First-principles data

CoNiGeSi in P2$_{1}$, No. 4, (001) biaxial strain, ε = +1% by DFT-PBEsol => average volume per atom 11.6 A^3/atom
VW$_{3}$MoC$_{4}$N in Cm, No. 8, +1.5% axial strain in the [100] direction by MACE-MPA-0 (machine-learned potential) => average volume per atom 10.1 A^3/atom
Nb$_{3}$Mo$_{2}$CN$_{4}$ in Amm2, No. 38 by SevenNet-0 (machine-learned potential) => average volume per atom 10.9 A^3/atom
In4Al2P5Sb in Pm, -4.5% uniaxial strain along [001] by PBE+D3(BJ) => average volume per atom 24.5 A^3/atom
Fe$_{3}$CoPt$_{2}$ in P3m1, No. 156 by EAM (force field) => average volume per atom 12.5 A^3/atom
half-Heusler LuNiBi by DFT-PBE => average volume per atom 22.1 A^3/atom
BiTeCl (bismuth tellurochloride) in P6$_{3}$mc, No. 186, (0001) biaxial strain, ε = +0.8% by PET-OMAD-S+D3(BJ) (machine-learned potential) => average volume per atom 30.4 A^3/atom
Ni$_{2}$GeSi in P2$_{1}$, No. 4, (001) biaxial strain, ε = +2% by DFT-PBEsol => average volume per atom 12.1 A^3/atom
Ba$_{2}$IrO$_{4}$ in I4/mmm, No. 139 by DFT-r2SCAN => average volume per atom 15.4 A^3/atom
Sr$_{2}$HfSnO$_{6}$ in Fm$\bar{3}$m, No. 225 by SevenNet-0 (machine-learned potential) => average volume per atom 14.0 A^3/atom
Mn2FeNi9 in Cmmm, +2% biaxial strain in the (001) plane by MACE-MPA-0 (machine-learned potential) => average volume per atom 11.5 A^3/atom
Ti3TaAl8 in Imm2, -2% biaxial strain in the (010) plane by EAM (force field) (remark: doubtful: it relaxed to a cell whose proportions differ from the given one's by over 8%) => average volume per atom 17.0 A^3/atom
YCuCoP$_{2}$ in I$\bar{4}$m2, No. 119, -4.5% axial strain in the [001] direction by DFT-PBE => average volume per atom 14.2 A^3/atom
GeSi$_{7}$ in P$\bar{4}$3m, No. 215 by DFT-PBEsol => average volume per atom 20.4 A^3/atom
HfSiO$_{4}$ (hafnium silicate) in P$\bar{6}$m2, No. 187, (0001) biaxial strain, ε = -4.5% by r2SCAN+rVV10 => average volume per atom 21.9 A^3/atom [lab value: unstrained HfSiO4 (I41/amd): volume = 10.73 Å³/atom (diffraction)]
Ta$_{2}$Br in C2/m, No. 12 by DFT-r2SCAN => average volume per atom 19.4 A^3/atom